Computed values

In3Ga2Sb5 (space group R3m) (-1.5% biaxial strain in the (0001) plane) was studied in MACE-MPA-0 (machine-learned potential), where its average volume per atom equals 33 A^3/atom.
Within PBE, In5P2As2Sb (space group Imm2) (+1.5% biaxial strain in the (001) plane) is found to have an average volume per atom of 30 A^3/atom.
ordered W0.5Mo0.5SSe (space group P-6m2) (biaxially strained by +0.5% in the (0001) plane) was studied in PBE+D3(BJ), where its average volume per atom equals 19 A^3/atom.
ordered InP0.25As0.75 (space group Pc) was studied in PBEsol, where its average volume per atom equals 28 A^3/atom.
Within LDA, InScO3 (space group P63/mmc) is found to have an average volume per atom of 12 A^3/atom.
Within PBE, InB5AsSb5 (space group Cm) is found to have an average volume per atom of 20 A^3/atom.
RuCoIrSi6 (space group Imm2) was studied in PBE, where its average volume per atom equals 14 A^3/atom.
Within MACE-MPA-0 (machine-learned potential), Ti2ZrMoSi4 (space group Pm) (uniaxial [100] strain of +2.4%) is found to have an average volume per atom of 16 A^3/atom.
ZrWS4 (space group P2/m) was studied in rev-vdW-DF2, where its average volume per atom equals 19 A^3/atom.
ordered Hf0.25Zr0.5Ti0.25O2 (space group C222) (uniaxial [001] strain of -0.8%) was studied in PET-OMat-S (machine-learned potential), where its average volume per atom equals 14 A^3/atom.
Within r2SCAN, B2 TiRu (space group Pm-3m) is found to have an average volume per atom of 14 A^3/atom. Measurements on it find a volume of 14.47 Å³/atom (diffraction).
Within MACE-MPA-0 (machine-learned potential), GeSi2O6 (space group C2) (uniaxial [001] strain of -1.6%) is found to have an average volume per atom of 13 A^3/atom.
Within PBEsol, scandia (Sc2O3) (space group R-3c) is found to have an average volume per atom of 12 A^3/atom. When Sc2O3 (Ia-3) is measured, the volume is 11.80 Å³/atom (diffraction).
Within MACE-MPA-0 (machine-learned potential), KPbCl3 (space group Pm-3m) is found to have an average volume per atom of 37 A^3/atom.
Within MACE-MPA-0 (machine-learned potential), ordered Zr0.5Ti0.5N (space group P4/mmm) (biaxially strained by -1.2% in the (001) plane) is found to have an average volume per atom of 11 A^3/atom.
chalcopyrite In0.5Ga0.5P (space group I-42d) (biaxially strained by +3% in the (001) plane) was studied in PBEsol, where its average volume per atom equals 23 A^3/atom.
Within PBE, ordered CdS0.25Se0.25Te0.5 (space group P2/m) is found to have an average volume per atom of 25 A^3/atom.
Within PBEsol, Y2Mn2S7 (space group Fd-3m) (ferromagnetic (001) planes stacked antiferromagnetically) is found to have an average volume per atom of 19 A^3/atom.
Fe3Co2Ni7 (space group Pmm2) (+2.4% biaxial strain in the (001) plane) was studied in PBEsol, where its average volume per atom equals 11 A^3/atom.
DyBi2O4Cl (space group P4/mmm) was studied in SevenNet-l3i5 (machine-learned potential), where its average volume per atom equals 17 A^3/atom. Experimentally, it has a volume of 16.52 Å³/atom (diffraction).
Within PBEsol, Ti2NBr (space group P-6m2) (biaxially strained by +2% in the (0001) plane) is found to have an average volume per atom of 14 A^3/atom.
Within PBEsol, TlLuS2 (space group R-3m) (uniaxial [0001] strain of +1%) is found to have an average volume per atom of 24 A^3/atom.
Within PBE+D3(BJ), ordered W0.5Mo0.5Te2 (space group P21/m) (uniaxial [100] strain of +3.6%) is found to have an average volume per atom of 25 A^3/atom.
Al2B2N3P (space group P-6m2) was studied in rev-vdW-DF2, where its average volume per atom equals 15 A^3/atom.
ordered GaTe0.5Se0.5 (space group P4/mbm) was studied in PBE, where its average volume per atom equals 26 A^3/atom.
Within MACE-MPA-0 (machine-learned potential), Sc3GaO6 (space group R3) is found to have an average volume per atom of 11 A^3/atom.
Within PET-OMat-S (machine-learned potential), Bi2SbS3 (space group P-3m1) (pressurized to 2 GPa) is found to have an average volume per atom of 24 A^3/atom.
hafnium(IV) nitride (Hf3N4) (space group Fd-3m) was studied in TPSS, where its average volume per atom equals 13 A^3/atom. As measured, Hf3N4 (I-43d) has a volume of 10.75 Å³/atom (diffraction).
Within PBE, Cs2Na2Sb2O5 (space group Cm) (biaxially strained by +1% in the (010) plane) is found to have an average volume per atom of 26 A^3/atom.
Within r2SCAN, Au3Cu5Sb8 (space group P-3m1) (biaxially strained by +1% in the (0001) plane) is found to have an average volume per atom of 21 A^3/atom.
Within SevenNet-l3i5 (machine-learned potential), NbSi2O6 (space group C222) is found to have an average volume per atom of 17 A^3/atom.
Within PET-OMAD-S (machine-learned potential), ordered Hf0.5Zr0.5O2 (space group P-4m2) is found to have an average volume per atom of 11 A^3/atom.